With OFR2, we obtain for Ca5Au4Mg (space group P4/mmm) a DOS near E_F (about ±0.2 eV) of 0.689 states/eV per atom. With HSE06, we obtain for rhombohedral CdHg2Zn2Se5 (space group R3m) a ΔE_f of -0.60 eV/atom. With r²SCAN, we obtain for Sc3RhGaAl2SnGe (space group Ima2) a DOS near E_F (about ±0.4 eV) of 0.334 states/eV per atom. Calculations on orthorhombic YNiAg (space group Pmma) with HSE06 yield a DOS near E_F (about ±0.2 eV) of 0.560 states/eV per atom. With HSE06+D3(BJ), we obtain for C20H10N4S2 (space group P-1) a theoretical minimum direct band gap of 1.373 eV and a hole effective mass (harmonic mean over directions) of 4.969 m0. With MACE-MPA-0 (machine-learned potential), we obtain for IrZn2Ge (space group P63/mmc) a lowest zone-center optical phonon frequency (negative if imaginary) of 57.93 1/cm. Calculations on cubic SrVO3 (space group Pm-3m) with WC yield a DOS near E_F (about ±0.2 eV) of 0.329 states/eV per atom. Calculations on rock-salt InAs (space group Fm-3m) with LDA (remark: without LO-TO splitting) yield a highest optical phonon frequency at Γ of 129 1/cm. Experimentally, InAs (zinc blende, F-43m) has a highest zone-centre phonon of 218.7 cm⁻¹ (300 K, micro-Raman backscattering). Calculations on orthorhombic ZnGaSnBi3 (space group Imm2) (+2.25% shear strain between [001] and [100]) with r²SCAN yield an avg. NN distance r_NN of 2.766 angstrom, a shortest bond length from Zn to its first coordination sphere of 2.708 angstrom and a distance from zinc to the furthest atom in its first coordination sphere of 2.729 angstrom. Calculations on TaSnS2Se2 (space group P-3m1) with optB86b-vdW (remark: doubtful: it includes the strain energy of another functional's geometry) yield a ΔE_f of -0.65 eV/atom. With PBEsol, we obtain for tetragonal Pt5NiPd4 (space group P4/mmm) an atomic volume of 14.3 Å³/atom. With PET-OMat-S (machine-learned potential), we obtain for tetragonal Fe5Si (space group P4/mmm) a ΔE_f of -0.15 eV/atom. Calculations on tetragonal Ta7Ni (space group I4/mmm) with HSE12 yield a DOS near E_F (about ±0.2 eV) of 0.538 states/eV per atom. With MACE-MPA-0+D3(BJ) (machine-learned potential), we obtain for monoclinic YScN2 (space group C2) a bulk modulus B of 195 GPa. Calculations on tetragonal cobalt distannide (space group I4/mcm) (+0.8% biaxial strain in the (100) plane) with PBEsol yield an atomic volume of 17.9 Å³/atom. In the lab, unstrained CoSn2 (I4/mcm) shows a volume of 18.42 Å³/atom (diffraction). With rev-vdW-DF2, we obtain for rhombohedral Bi4Te3 (space group R-3m) an atomic volume of 35.0 Å³/atom. Calculations on cubic Y2SbTe (space group Fd-3m) with PBEsol yield a lattice parameter a of 12.21 angstrom, a D_calc of 6.229 g/cm3 and an avg. NN distance r_NN of 3.034 angstrom. With HSE06, we obtain for orthorhombic Au4CdHgBr8 (space group Amm2) a theoretical minimum direct band gap of 2.406 eV and a median optical transition energy E_med of 7.009 eV. Calculations on cubic Ti4Co3IrAs4 (space group P-43m) with PBEsol (remark: doubtful: two programs disagree under PBEsol) yield an absorption index k at 589 nm of 1.488. With PET-MAD-S 1.6 (machine-learned potential), we obtain for trigonal SnGe4Si7 (space group P3m1) an atomic volume of 22.1 Å³/atom. Calculations on orthorhombic tungsten digermanide (space group Pnma) with r²SCAN yield a lattice parameter a of 6.379 angstrom, a b-axis lattice constant of 3.467 angstrom, a unit cell dimension c of 8.539 angstrom, a D_calc of 11.57 g/cm3 and an avg. NN distance r_NN of 2.590 angstrom. When it is measured, a = 6.399, b = 3.445, c = 8.544 Å (ICSD cell quoted in a database entry, on the paper's own axes). When WGe2 (MoSi2 type, I4/mmm) is measured, the density is 12.1 g/cm³ (X-ray density, Ge-rich limit of homogeneity range, X-ray powder diffraction). Calculations on Mo4Ru5Ag (space group C2/m) with PET-MAD-S 1.6 (machine-learned potential) yield a bulk modulus B of 237 GPa. Calculations on monoclinic Li2BaGeS3Se (space group Cm) with r²SCAN yield a hole effective mass (harmonic mean over directions) of 0.940 m0. With PBEsol, we obtain for 413 MAX phase Ti4AlN3 (+1.2% biaxial strain in the (0001) plane) a strain energy of 4.469 meV atom⁻¹ and an avg. in-plane stress (+ = tension) of 5.513 GPa. Calculations on triclinic C10H8Cl2F2N2Pt (space group P-1) (at 0.5 GPa) with HISS yield an effective mass of electrons of 2.46 m0. With LDA, we obtain for trigonal elemental sulfur (space group P3121) (remark: doubtful: it relaxed to a cell whose proportions differ from the given one's by over 8%) an atomic volume of 20.9 Å³/atom. As measured, S (Fddd) has a volume of 25.78 Å³/atom (diffraction). With PBEsol, we obtain for orthorhombic scandium sesquioxide (space group Pbcn) a ΔE_f of -3.57 eV/atom. In experiments on Sc2O3 (Ia-3), the formation enthalpy is -455.4 kcal/mol (298 K). With PBEsol, we obtain for orthorhombic Mn2FeCo4Ni5 (space group Pmm2) (+3% biaxial strain in the (001) plane) a lattice parameter a of 3.592 angstrom, a b-axis lattice constant of 3.618 angstrom, a unit cell dimension c of 9.978 angstrom, a D_calc of 8.901 g/cm3, an avg. NN distance r_NN of 2.437 angstrom and a shortest bond length from Ni to its first coordination sphere of 2.433 angstrom. Calculations on monoclinic HfTiSSe3 (space group Pm) (+1.5% shear strain between [010] and [100]) with rev-vdW-DF2 yield a theoretical electronic band gap of 0.00 eV. Calculations on rhombohedral Fe3Pd4 (space group R3) with r²SCAN+rVV10 yield a total magnetic moment per atom of 1.54 μB/atom. With HSE06, we obtain for cubic Cs2NaIrCl6 (space group Fm-3m) a ΔE_f of -1.53 eV/atom. With HSE06+D3, we obtain for hexagonal ordered In0.25Al0.75S (space group P63mc) (+3% biaxial strain in the (0001) plane, other dimensions held) an avg. NN distance r_NN of 2.390 angstrom, a shortest bond length from Al to its first coordination sphere of 2.354 angstrom and a distance from aluminum to the furthest atom in its first coordination sphere of 2.577 angstrom.